{"compound": "KNbCl6", "space_group": "F-43m", "system": "+2.4% biaxial strain in the (001) plane", "method": "DFT (LDA)", "volume [Å³ per atom]": 27.1}
{"compound": "Janus SnSSe", "space_group": "P3m1", "method": "DFT (LDA)", "volume [Å³ per atom]": 23.3}
{"compound": "rhombohedral lithium niobate", "space_group": "R3m", "lab value": "LiNbO3 (R3c): volume = 10.55 Å³/atom (diffraction)", "method": "DFT-PBE", "volume [Å³ per atom]": 12.7}
{"compound": "tetragonal ordered PbS0.2Te0.8", "space_group": "I4/mmm", "method": "GFN1-xTB (tight binding)", "volume [Å³ per atom]": 28.7}